Computed values

With DFT-r2SCAN, we obtain for CaV₄O₁₀ (011) in Aem2 (top layer 5 O, then 2 V) an electron work function of 4.89 eV. With r2SCAN with HSE06 band edges, we obtain for the point defect V_Mg in CaMgB₁₄ in Imma (in the growth that favours it most) a defect formation energy with EF halfway between the VBM and CBM of 1.53 eV. Calculations on S on F's site in SrZrF6 in Cmme (site 8m at 0 0.08 0.15, in the growth that favours it most) with r2SCAN with HSE06 band edges (remark: further charges may be stable) yield a defect formation energy with EF halfway between the VBM and CBM of 2.84 eV. Calculations on CuCd₂(PO₄)₂ (100) in P-1 (top layer half a layer of Cu, then O, from the bulk band edges) with DFT-r2SCAN yield an EA of 4.87 eV. Calculations on the neutral point defect V_P in NaIr₂P₂ in I4/mmm (P-rich) with DFT-r2SCAN yield a defect formation energy of 1.72 eV. With r2SCAN+rVV10, we obtain for the (001) face of dioxomolybdenum(VI) nitrate (MoO₂(NO₃)₂) in P2₁/c (top layer O, then N) an outward shift δz of outer O atoms with respect to mid-slab of -0.12 Å. Calculations on the point defect Baᵢ in Ba₄TiSb₄ in P4₂/nmc with r2SCAN+rVV10 with HSE06 band edges (remark: further charges may be stable) yield a (+1/+2) defect level above the top of the valence band of 0.47 eV and a (+1/+2) defect level below the bottom of the conduction band of 0.62 eV. Calculations on CuAu-ordered GaAs₀.₅P₀.₅ (001) in P-4m2 (top layer half a layer of Ga, then As, from the bulk band edges) with DFT-HSE06 yield an EA of 3.11 eV. With DFT-r2SCAN, we obtain for a single vanadium impurity atom in LaMnSi₂ in Cmcm (remark: it replaces Mn) an enthalpy of solution at saturation of 0.21 eV, a volume difference relative to the pure host of 0.6 Å³ per solute atom and a magnetic moment m of the solute of 1.9 μB. Calculations on C₁₀H₁₄Cd₂Cl₄CuN₄O₈ in P-1 with r2SCAN+rVV10 yield a Cd–O nearest-neighbor distance of 2.40 Å and a Cd–Cl nearest-neighbor distance of 2.56 Å. With r2SCAN+rVV10, we obtain for Sb₈Te₉ in R-3m a mean atomic volume of 32.5 Å³ per atom. Experiment gives it a volume of 31.85 Å³/atom (293 K, diffraction). With DFT-HSE06, we obtain for F_O-Hf_Zr in monoclinic zirconium(IV) oxide a complex binding energy (Fermi level at the host's own trapped hole's level, isolated defects minus complex) of 0.00 eV, a complex binding energy (EF = Ev + Eg/2, isolated defects minus complex) of 0.00 eV, a complex binding energy (n-type limit, EF = Ec, isolated defects minus complex) of -0.02 eV and a complex binding energy (neutral defects, isolated defects minus complex) of -0.02 eV. Calculations on LaNi₃In₆ (001) in Pmmn (top layer half a layer of La, then In) with DFT-r2SCAN yield an electron work function of 3.36 eV. Calculations on Si_Al-Hᵢ in rhombohedral lanthanum aluminium oxide in R-3c with DFT-HSE06 yield a complex binding energy (neutral defects, isolated defects minus complex) of 2.32 eV. With DFT-r2SCAN, we obtain for ZrPd₂ (101) in I4/mmm (top layer Pd, then Zr) an outward shift δz of outer Pd atoms with respect to mid-slab of -0.14 Å. With DFT-HSE06, we obtain for the point defect Mg_Sc in ScSbSe₃ in R3m a (−1/0) defect level above the top of the valence band of 0.01 eV and a (−1/0) defect level below the bottom of the conduction band of 1.23 eV.